- Tl2SiSe3 (P-1, No. 2): r2SCAN+rVV10 mass-specific isochoric heat capacity at 298 K 0.209 J/g·K
- scheelite-type BaWO4 (I41/a): DFT-r2SCAN mean on-site interatomic force constant (IFC) for Ba 97 N/m, mean on-site interatomic force constant (IFC) for W 1042 N/m, mean on-site interatomic force constant (IFC) for O 260 N/m
- wurtzite InAs (P63mc): r2SCAN+rVV10 vibrational Helmholtz free energy at 50 K 26 meV per atom, vibrational Helmholtz free energy at 100 K 21 meV per atom, vibrational Helmholtz free energy at 200 K -3 meV per atom, vibrational Helmholtz free energy at 298 K -38 meV per atom, vibrational Helmholtz free energy at 600 K -187 meV per atom, vibrational Helmholtz free energy at 1000 K -445 meV per atom
- Sr6CaHf(BO3)6 (R-3): DFT-r2SCAN static ε_r 11.7
- RbTbS2 (R-3m), electrons: r2SCAN + spin-orbit coupling S (600 K, doping 1e+18 cm⁻³) -622 μV/K, S (600 K, doping 1e+19 cm⁻³) -425 μV/K, S (600 K, doping 1e+20 cm⁻³) -233 μV/K, S (600 K, doping 1e+21 cm⁻³) -81 μV/K
- Rb2CuTaS4 (Fddd, No. 70): r2SCAN+rVV10 vibrational Helmholtz free energy at 50 K 31 meV per atom, vibrational Helmholtz free energy at 100 K 25 meV per atom, vibrational Helmholtz free energy at 200 K 2 meV per atom, vibrational Helmholtz free energy at 298 K -32 meV per atom, vibrational Helmholtz free energy at 600 K -179 meV per atom, vibrational Helmholtz free energy at 1000 K -431 meV per atom
- Ba2SiN2 (Cmce, No. 64), temp. 300 K: DFT-r2SCAN median free path of the heat carriers 15 nm, median v_g (heat carriers) 2.0 km s⁻¹, κ-weighted median phonon relaxation time 6.7 ps
- Mg3NF3 (Pm-3m, No. 221): DFT-r2SCAN volume per atom 10.6 A^3/atom; vs experimental value: volume = 10.71 Å³/atom (diffraction)